First-principles data

C-type La2O3 / DFT (r2SCAN) / theoretical band gap 3.90 eV; vs measured: La2O3 (C-form, Ia-3): optical gap 5.6 eV (film, onset of strong absorption, UV absorption edge)
PtCoSi (P3m1, #156) / MACE-MPA-0 (machine-learned potential) / stiffness matrix element C44 75.83 GPa
Ti3Sn (Pm-3m, #221), ε_[001] = -1.5%, uniaxial / DFT (PBE) / calculated density 6.042 g/cm³ / mean nearest-neighbour (NN) spacing 2.933 Å / minimum distance from Ti to its nearest neighbors 2.933 Å / longest Ti bond length in the first coordination shell 2.965 Å / average transverse strain 0.693 %; vs measured: unstrained Ti3Sn (P63/mmc): density 6 g/cm³
Ta3Ni4 (R-3) / DFT (r2SCAN) / formation energy -0.17 eV/atom
tetragonal SrZrO3 (I4/mcm) / rigid-ion Morse (force field) / cell volume per atom 14.1 Å³/atom; vs measured: SrZrO3 (Pnma): volume 13.79 Å³/atom (diffraction)
ordered Ba0.5Ca0.5ZrO3 (Amm2, #38) / SevenNet-0 (machine-learned potential) (remark: without LO-TO splitting) / highest Γ-point phonon frequency 751 cm^-1
NbReTe4 (P-6m2) / rev-vdW-DF2 / cell volume per atom 25.9 Å³/atom
PtLiSi (F-43m), +3% biaxial strain in the (001) plane / DFT (LDA) / theoretical band gap 0.00 eV
ordered Sr0.5Ca1.5ZnN2 (Amm2, #38), +1.5% equibiaxial strain in (001), other strain components zero / HSE06@PBE / theoretical band gap 1.74 eV
TaVS5 (Pm, #6) / PET-MAD-S 1.6 (machine-learned potential) / cell volume per atom 20.9 Å³/atom
LiF (Fm-3m), -0.5% biaxial strain in the (001) plane / HSE06@PBE / theoretical band gap 11.08 eV; vs measured: unstrained LiF (Fm-3m): band gap 13.6 eV (direct, at zone centre)
In3AlGaN2P3 (Cm, #8) / SevenNet-l3i5 (machine-learned potential) / compression modulus 84 GPa
SiC (P6_3mc, #186), (0001) biaxial strain, ε = +1% / DFT (PBEsol) / energy difference ΔE with respect to the unstrained lattice 3.716 meV/atom / ⟨σ∥⟩ (tension positive) 5.724 GPa
ordered Cd0.25Zn0.75O (Imm2, #44) / SevenNet-0 (machine-learned potential) / cell volume per atom 13.0 Å³/atom
FePdB (Ima2, #46) / DFT (PBE) / net magnetic moment μ 0.80 μ_B/atom
MnP-type NiSi (Pnma), +1% uniaxial strain along [010], other dimensions held / GFN1-xTB (tight binding) (remark: doubtful: it relaxed to a cell whose proportions differ from the given one's by over 8%) / energy difference ΔE with respect to the unstrained lattice 0.638 meV/atom / uniaxial stress (+ tensile, − compressive) 1.018 GPa
Ga2SeS, sheet, +1% biaxial strain in its plane / HSE03 (remark: doubtful) / E_vac − E_CBM 3.68 eV
Sn4ZnO5 (R-3m, #166) / DFT (PBEsol) / DOS within ~0.2 eV of EF 0.081 states/eV per atom
RuCo (Pm-3m, #221) / SCAN / net magnetic moment μ 1.24 μ_B/atom
CdCoO2 (Pmmm, #47), cell parameters taken from CdMnO2 / DFT (PBEsol) / DOS within ~0.4 eV of EF 0.838 states/eV per atom / largest on-site spin moment 2.488 μ_B
Cu2IrGa (Fm-3m, #225) / DFT (PBEsol) / cell volume per atom 12.9 Å³/atom
SrCdO2 (P4/mmm, #123) / DFT (PBEsol) / calculated density 6.444 g/cm³ / mean nearest-neighbour (NN) spacing 2.451 Å / lattice parameter along the a axis 3.493 Å / cell length c 4.901 Å / average of the 6 shortest interatomic distances from the Cd site 2.463 Å
GeBr4 (P-43m, #215), (001) biaxial strain, ε = +4.5% / r²SCAN+D3(BJ) / cell volume per atom 38.6 Å³/atom; vs measured: unstrained GeBr4 (P21/c): volume 34.68 Å³/atom (93 K, diffraction)
Re2Si (I4/mmm, #139) / RPBE / theoretical band gap 0.00 eV